First-principles data

TaMoS$_4$ (P-6m2), -0.75% biaxial strain in the (0001) plane by rev-vdW-DF2 => cell parameter a 3.222 Å, c-axis length 12.27 Å, calculated density 6.100 g/cm^3, average nearest-neighbor distance ⟨d$_{NN}$⟩ 2.438 Å, shortest Ta–neighbor distance in the first coordination shell 2.454 Å, largest Ta–ligand distance in the first coordination shell 2.454 Å
ordered W$_{0.75}$Mo$_{0.25}$O$_3$ (I4mm), +0.8% uniaxial strain along [001] by rev-vdW-DF2 => CBM effective mass 0.24 m_e
CuBr-IV (P4/nmm) by PBE+D3(BJ) (remark: doubtful) => static k value 11.3 [measured: CuBr (F-43m): static permittivity = 7.9 (300 K)]
Au$_5$Sn (R32), -0.75% biaxial strain in the (0001) plane by PBEsol (remark: doubtful: the k-mesh, or the interpolation on it, may be too coarse) => V/N 17.9 Å³ per atom [measured: unstrained Au5Sn (R32): volume = 17.88 Å³/atom (diffraction)]